First-principles data

## MgS (space group F-43m)
PET-OMat-S+D3(BJ) (machine-learned potential) results
volume: 22.2 Å³/atom
observed: MgS (Fm-3m): volume = 17.61 Å³/atom (diffraction)

## IrCuSbAs (space group P3m1)
PBEsol results
volume: 17.9 Å³/atom

## fct iron platinum
PET-OMat-S (machine-learned potential) results
volume: 13.0 Å³/atom
observed: volume = 13.80 Å³/atom (diffraction)

## tin disulfide (space group I4/m), uniaxial [001] strain of +0.75%
SevenNet-0 (machine-learned potential) results
volume: 28.2 Å³/atom

## Hf₂ZrTiN₄ (space group C2/m)
PBEsol results
volume: 11.0 Å³/atom

## orthorhombic nickel germanide (space group Pnma)
PBEsol results
volume: 13.1 Å³/atom
observed: volume = 13.40 Å³/atom (diffraction)

## Ni₆SiSe₂ (space group I4mm)
PET-OMat-S (machine-learned potential) results
volume: 13.0 Å³/atom

## Mn₃Co₃Pt₂ (space group P4mm), uniaxial [110] strain of -1.2%
PBE results
remark: not the ground state
volume: 13.3 Å³/atom

## MgCuZn₂ (space group Fm-3m)
PBE results
volume: 14.6 Å³/atom

## BaSrO2 (space group P4/mmm)
PBEsol+D3(BJ) results
volume: 18.6 Å³/atom

## Ge₅C (space group I-4m2)
GFN1-xTB (tight binding) results
volume: 20.2 Å³/atom

## CaSc2ZrO6 (space group R32)
PBE results
volume: 12.6 Å³/atom

## InAl₂GaO₆ (space group R3), under biaxial strain of +3% in the (0001) plane
PBE+D3 results
volume: 10.4 Å³/atom

## wurtzite gallium nitride
PBEsol results
volume: 11.4 Å³/atom
observed: volume = 11.52 Å³/atom (diffraction)

## Y10Ge3Si3 (space group P-62m), -0.75% uniaxial strain along [0001]
PET-OMAD-S (machine-learned potential) results
volume: 24.0 Å³/atom

## 10H-ZnS (space group P63mc)
PET-MAD-S 1.6 (machine-learned potential) results
volume: 19.6 Å³/atom
observed: volume = 19.76 Å³/atom (10-layer polytype, diffraction)

## ordered Sn₀.₃₇₅Ge₀.₆₂₅ (space group Pm), under biaxial strain of +1% in the (001) plane
PBEsol results
volume: 27.7 Å³/atom

## Zr₄S₃Se₄Te (space group Cm)
r2SCAN+D3(BJ) results
volume: 25.2 Å³/atom

## NaAlNBr (space group R3m)
PBE+D3(BJ) results
volume: 22.7 Å³/atom

## AlIn₂N₃ (space group P-3m1)
PBE results
volume: 11.5 Å³/atom

## SnSiGe2 (space group P-4m2)
r2SCAN+rVV10 results
volume: 24.6 Å³/atom

## Sr₂CrVO₆ (space group Fm-3m)
PBE results
volume: 11.5 Å³/atom

## Ge₃HfO₈ (space group C2/m)
PBEsol results
volume: 10.1 Å³/atom

## Mg₂Bi (space group P6/mmm)
PBEsol results
volume: 26.0 Å³/atom